Computed values

| crystal | space group | system | theory | remark | result | measured |
|---|---|---|---|---|---|---|
| 3C-gallium phosphide | - | neutral Ga vacancy (V_Ga), supercell of 32 atoms, under phosphorus-rich conditions | PBE | - | defect formation enthalpy ΔHf 3.50 eV | - |
| Mo4SeS3Te4 | - | 2D sheet | HSE06 | doubtful: it includes the strain energy of another functional's geometry | enthalpy of mixing from the two-dimensional end members MoSTe and MoSeTe of the same structure type -2.079 meV atom⁻¹ | - |
| InGaMgO4 | #160 | (11-20)-oriented surface, slab thickness = 8.4 Å | PBEsol | - | electron affinity (EA) 4.24 eV | - |
| Ti2Al5 | #166 | neutral O at an interstitial site (O_i), simulation box of 28 atoms | optB88-vdW | - | mean density of states in a window of roughly ±0.4 eV centred on EF 0.647 states/eV per atom | - |
| IrNiSi2 | #26 | - | PW91 | doubtful: it includes the strain energy of another functional's geometry | E_f -0.57 eV per atom | - |
| BaCaSn2O6 | #225 | - | PBE | - | Hill-averaged shear modulus GH 87.53 GPa; isotropic Young's modulus in the Voigt–Reuss–Hill (VRH) scheme 217.7 GPa; largest normal-mode wavenumber at the simulation cell's Brillouin-zone center 760.6 cm⁻¹; Voigt-Reuss-Hill Poisson ratio ν_VRH 0.243; vL (polycrystal) 6.533 km s⁻¹; polycrystalline transverse sound velocity 3.806 km s⁻¹ | - |
| ordered Hf0.5Zr0.5O2 | #88 | (1 1 0)-oriented surface, slab thickness = 3.6 Å | RPBE | - | electron affinity (EA) 2.20 eV | - |
| LiCuClBr | #156 | (11-20)-oriented surface, slab thickness = 5.8 Å | PBE | - | electron affinity (EA) 2.76 eV | - |
| TaMoCN | #156 | (11-20)-oriented surface, slab thickness = 5.8 Å | PBEsol | - | work function 3.92 eV | - |
| B2SbAs | #115 | - | LDA | - | incompressibility 123 GPa | - |
| 3R-molybdenum diselenide | - | - | LDA | doubtful: it includes the strain energy of another functional's geometry | E_f -0.72 eV per atom | MoSe2 (P63/mmc): formation enthalpy -234.2 kJ/mol (powder, 298.15 K, fluorine-combustion calorimetry) |
| yttrium diboride | - | film, in (11-20) orientation,, ~10 Å thick, outermost Y replaced by Hf | PBEsol | - | mean NN distance 2.037 angstrom; thickness between the outermost atoms 7.862 angstrom; nearest-neighbour separation between a substitutional atom and the host film 2.551 angstrom | - |
| Co2GaAs | #4 | (0 0 1)-oriented surface, slab thickness = 4.7 Å | SevenNet-l3i5 (machine-learned potential) | - | γ_surf 0.92 J/m² | - |
| tetragonal cesium superoxide | - | (1 0 0)-oriented surface, slab thickness = 8.9 Å | PBE+D3 | - | mean density of states in a window of roughly ±0.2 eV centred on EF 2.213 states/eV per atom | - |
| Mg6As2BiSb | C2 | neutral As vacancy (site 1 of 2), 30-atom cell | PBEsol | doubtful: the moment doesn't fit the electron count, so bands are partly filled on this k-mesh | M_tot per cell 0.542 Bohr magnetons; largest on-site spin moment 0.108 Bohr magnetons | - |
| β-FeB | Pnma | (001) surface, 4.0 Å film | PBE | - | calculated band-gap energy 0.00 eV | bulk FeB (Pnma): band gap 0 eV (a metal, no gap) |
| Si6C5Ge | #1 | neutral Si vacancy (V_Si) (site 4 of 6), relative to the pure elements, supercell of 24 atoms | LDA | doubtful: it includes the strain energy of another functional's geometry | defect formation enthalpy ΔHf 1.35 eV | - |
| PbGe4C5 | #160 | - | PBEsol | - | direction-averaged hole mass mh (harmonic mean) 0.406 m_0 | - |
| CoFe | Cmmm | (100) surface, 5.6 Å film | PBEsol | - | work function 4.20 eV | - |
| Ge4S2SeTe | - | 2D sheet | PBEsol | doubtful | electron affinity (EA) 3.42 eV | - |
| Li2AgSb | Cmcm | Te substituting for Sb, 1 in 8 | PET-OMat-S (machine-learned potential) | - | energy of substitution -0.52 eV | - |
| NbSSe | P63mc | sheet, 1 layer | LDA | doubtful | work function 6.06 eV | - |
| Au2InGa2 | - | (0001) film, about 13 Å thick (on the ordered crystal's own axes), with Ge for the outermost Ga | LDA | - | mean density of states in a window of roughly ±0.2 eV centred on EF 0.450 states/eV per atom | - |
| LaIrP | #109 | (1 1 0)-oriented surface, slab thickness = 4.4 Å | PBEsol | - | mean density of states in a window of roughly ±0.2 eV centred on EF 0.571 states/eV per atom | - |